Calculated properties

ordered Sn0.2Si0.8C (space group R3m); SCAN; reciprocal of the direction-averaged inverse hole effective mass 0.573 m0
Ba4Nb2O9 (space group P63/m), +2.4% biaxial strain parallel to (0001), zero out-of-plane strain; DFT (PBEsol); average nearest-neighbor distance ⟨dNN⟩ 2.166 Å; min. O–1NN distance 1.897 Å; d_max from O to its first coordination shell 2.173 Å
Sc2InGaS6 (space group P-6m2); DFT (PBE) (remark: doubtful: it includes the strain energy of another functional's geometry); formation energy -1.11 eV/atom
W2Co2CuAl3 (space group Pmmm), -1.5% biaxial strain in the (100) plane; DFT (PBE); DOS within ~0.2 eV of EF 0.746 states/eV per atom; total energy per atom referenced to zero strain 3.096 meV/atom; average of the two in-plane principal stresses (tension taken as positive) -2.653 GPa
ordered Hf0.25Zr0.75O2 (space group P1); HSE06@PBE; calculated energy band gap 5.61 eV
As3GaIn2 (space group Cc); HSEsol (remark: doubtful: it includes the strain energy of another functional's geometry); relative energy E_rel (reference: Imm2 ordering) -2.642 meV/atom
CuLiNa2S2 (space group P-6m2); DFT (PBEsol); GH 26.08 GPa; E_Hill 65.02 GPa; C11 117.0 GPa; C12 46.46 GPa; C13 19.29 GPa
CdPbS4Sn2 (space group C2/m); MACE-MPA-0 (machine-learned potential); cell volume per atom 25.3 Å3/atom
h-BN (space group P63/mmc), uniaxial [11-20] strain of -2.4%; GFN1-xTB (tight binding); calculated smallest valence-to-conduction band gap at the same k-point 3.434 eV; vs experimental value: BN (hexagonal (layered), P63/mmc): smallest direct gap 6.42 eV (film, 300 K, photocurrent excitation spectroscopy)
Cd4Hg2SeTe5 (space group P3m1), biaxially strained by +1.2% in the (0001) plane; DFT (PBEsol); cell volume per atom 33.8 Å3/atom
ordered SnS1.75Se0.25 (space group R3m), biaxially strained by -2.4% in the (10-10) plane; HSE06@PBE; calculated energy band gap 1.41 eV
NbSi4CGe4 (space group R3m); DFT-LDA; formation energy 0.35 eV/atom
ordered In0.5GaAl0.5O3 (space group Cm), uniaxial [001] strain of +1%; MACE-MPA-0 (machine-learned potential); cell volume per atom 11.5 Å3/atom
AsMn2O6Sb (space group R3m), biaxially strained by -1.5% in the (0001) plane; DFT (PBE); (0001) out-of-plane strain 1.135 %
ordered Ga0.5Al0.5P (space group R3m); DFT (PBEsol) (remark: without LO-TO splitting); ω_max(Γ) 448 cm-1
CMn3Zn (space group Pm-3m), ferromagnetic; DFT (PBE); magnetic moment per atom 1.15 Bohr magnetons per atom; vs experimental value: CMn3Zn (perovskite, Pm-3m): saturation moment per atom 0.6 μB
SrTiNi2Zn (space group Amm2), +2% biaxial strain in the (001) plane, other dimensions held; PET-OMat-S (machine-learned potential); total energy per atom referenced to zero strain 4.959 meV/atom; average of the two in-plane principal stresses (tension taken as positive) 1.977 GPa
ordered ZrS1.8Se0.2 (space group P3m1); DFT-LDA; calculated energy band gap 0.23 eV
O3ScY (space group R32); DFT (PBEsol); cell volume per atom 12.9 Å3/atom
ordered AlAs0.875Sb0.125 (space group Pm), biaxially strained by -1% in the (001) plane; DFT (PBEsol); d_max from Sb to its first coordination shell 2.630 Å; (001) out-of-plane strain 0.848 %
GeO4Zr (space group Cmmm); SevenNet-0 (machine-learned potential); cell volume per atom 11.5 Å3/atom; vs experimental value: GeO4Zr (I41/a): volume 10.41 Å³/atom (diffraction)
Cd2STe (space group P-4m2); DFT (PBE); reciprocal of the direction-averaged inverse hole effective mass 0.158 m0
PbSi7C8 (space group R3m), +1% biaxial strain in the (0001) plane; PET-OMat-S (machine-learned potential); total energy per atom referenced to zero strain 3.176 meV/atom; average of the two in-plane principal stresses (tension taken as positive) 4.424 GPa
HfMoN2 (space group P-6m2), shear strain of +4.5% between the [11-20] and [1-100] directions; MS2; DOS within ~0.2 eV of EF 0.422 states/eV per atom; Fermi velocity averaged over the Fermi surface 4.671 10⁵ m/s